LAK gives AgBS2 (I-42d) (-1% (001) biaxial strain) a theoretical band gap of 2.60 eV.
optB88-vdW predicts that BaSrPb4As4 (P2/m) (remark: without LO-TO splitting) has a highest zone-center phonon of 171 cm-1.
GGA-PBEsol gives Ta7In (Fm-3m) (remark: doubtful: the cell is unstable against strain in DFT) an elastic constant C11 of 144.9 GPa, an elastic constant C12 of 217.1 GPa and an elastic constant C44 of 80.84 GPa.
r²SCAN predicts that SrZnGa (P6_3/mmc) has a lowest optical phonon at the zone centre (negative if imaginary) of 74.24 cm⁻¹.
r²SCAN gives NaBiZr2O6 (Imm2) a density of 6.303 g/cm³, a mean distance to the nearest neighbour of 2.128 Å, a lattice constant a of 5.810 Å, a lattice constant b of 7.992 Å, a lattice constant c of 5.792 Å and a mean distance from the Zr site to its 6 nearest neighbours of 2.104 Å.
PET-OMat-S (machine-learned potential) gives BaSr2ZrAl2O9 (P-3m1) (+1% biaxial strain in the (0001) plane, other dimensions held) a lowest optical phonon at the zone centre (negative if imaginary) of 92.28 cm⁻¹.
GGA-PBEsol predicts that Rh2Co3Ni (C2/m) (under uniaxial strain of +2% in the [001] direction, other dimensions fixed) has a lowest optical phonon at the zone centre (negative if imaginary) of 124.0 cm⁻¹.
HSE06+BSE gives RbKMgH4 (I4mm) a binding energy of the lowest direct exciton of 0.625 eV, an energy of the lowest bright exciton of 4.197 eV and a refractive index at 589 nm with excitons of 2.038.
WC predicts that Co2AlGe2 (P-3m1) (+1% (0001) biaxial strain) has a density of states within about 0.2 eV of the Fermi level of 0.367 states/eV per atom.
r²SCAN predicts that Y2SSe2 (Immm) has a hole mass (harmonic mean over directions) of 0.445 m_e, a shear modulus (Hill average) of 27.84 GPa, a Young's modulus (Hill average) of 70.33 GPa, a Poisson's ratio (Hill average) of 0.263 and a longitudinal speed of sound in a polycrystal of 4.447 km/s.
rVV10 predicts that CdCl2 (P3m1) has a lowest optical phonon at the zone centre (negative if imaginary) of 21.92 cm⁻¹.
PBEsol+D3(BJ) gives Rb2Li2CaZnSe4 (C222) a theoretical smallest direct gap of 2.391 eV.
HSE06+D3(BJ) gives BiSbSeTe2 (P2/m) (-1.5% uniaxial strain along [010]) a theoretical smallest direct gap of 0.215 eV, an energy relative to the unstrained cell of 1.404 meV/atom and a uniaxial stress, positive in tension of -1.021 GPa.
vdW-DF3-opt1 predicts that In2Se (P-3m1) has a volume of 27.0 Å³/atom.
HSE gives InGa3AsSb3 (P3m1) a formation energy of -0.23 eV/atom.
LDA gives SnPb5Se6 (P-31m) (remark: without LO-TO splitting) a highest zone-center phonon of 151 cm-1.
TASK predicts that Sc3AlN4 (Pm-3m) (at a pressure of 6 GPa) (remark: doubtful: the differences between the cells may be largely numerical noise or rounding) has a theoretical smallest direct gap of 1.170 eV.
SevenNet-0+D3(BJ) (machine-learned potential) predicts that Sr6GeO8 (Fm-3m) has a shear modulus (Hill average) of 53.25 GPa, a Young's modulus (Hill average) of 134.0 GPa, an elastic constant C11 of 176.4 GPa, an elastic constant C12 of 50.56 GPa, an elastic constant C44 of 47.61 GPa and a highest zone-centre vibration of the computed cell of 468.8 cm⁻¹.
M06 predicts that AgZnAsO4 (I-4) has a theoretical band gap of 3.56 eV.
GGA-PBEsol predicts that Cu2Ga2TeS3 (C2) has a hole mass (harmonic mean over directions) of 0.251 m_e, a shear modulus (Hill average) of 33.95 GPa, a Young's modulus (Hill average) of 88.84 GPa, a highest zone-centre vibration of the computed cell of 333.2 cm⁻¹, an energy of mixing from CuGaS2 and CuGaTe2 in the I-42d structure of 36.82 meV/atom and a Poisson's ratio (Hill average) of 0.308.
r²SCAN gives PdAuIn2 (P-3m1) (+1.5% (0001) biaxial strain) a lattice constant a of 4.293 Å, a lattice constant c of 5.430 Å, a density of 10.21 g/cm³, a mean distance to the nearest neighbour of 2.748 Å, a shortest distance from In to its first shell of neighbours of 2.780 Å and a longest distance from In to its first shell of neighbours of 2.875 Å.
rVV10 predicts that NbPt2 (Immm) (-1.6% (001) biaxial strain) has a volume of 16.3 Å³/atom. Experimentally, unstrained NbPt2 (Immm) has a volume of 15.60 Å³/atom (diffraction).
r²SCAN gives CaGaN (P4/nmm) a volume of 15.9 Å³/atom. As measured, it has a volume of 16.05 Å³/atom (diffraction).
HSE predicts that Sr4Zn (Pm-3m) has a lowest optical phonon at the zone centre (negative if imaginary) of 36.84 cm⁻¹.
MACE-MPA-0 (machine-learned potential) gives Sb3AsNb4O16 (P1) a lowest optical phonon at the zone centre (negative if imaginary) of 41.75 cm⁻¹.
r²SCAN gives Mg5S4Te (I-4m2) (+2% biaxial strain in the (001) plane) a lowest optical phonon at the zone centre (negative if imaginary) of 57.21 cm⁻¹, a mean electronic relative permittivity of 4.098, a long-wavelength refractive index (mean over directions) of 2.024 and a birefringence (extraordinary less ordinary index) of -0.006.
PET-OMat-S+D3(BJ) (machine-learned potential) gives K2AuCuTe2 (C2/m) (remark: without LO-TO splitting) a highest zone-center phonon of 265 cm-1.
HSE predicts that CsCl-type MnPd (remark: not the ground state) has a volume of 15.6 Å³/atom. Experimentally, it has a volume of 15.63 Å³/atom (diffraction).
r²SCAN gives Zn5In2S8 (I-4m2) a mean electronic relative permittivity of 5.566, a long-wavelength refractive index (mean over directions) of 2.359 and a birefringence (extraordinary less ordinary index) of 0.005.
MACE-MPA-0 (machine-learned potential) predicts that CuPt-type PtAg has a volume of 16.4 Å³/atom.
r²SCAN gives pyrite-type PtSb2 (Pa-3) (remark: without LO-TO splitting) a highest zone-center phonon of 200 cm-1. Measurements on it find a highest zone-centre phonon of 202 cm⁻¹ (single crystal, 295 K, far-infrared reflectivity).
HSE06+BSE gives alpha-V2O5 (Pmmn) a binding energy of the lowest direct exciton of 1.208 eV and an energy of the lowest bright exciton of 3.000 eV.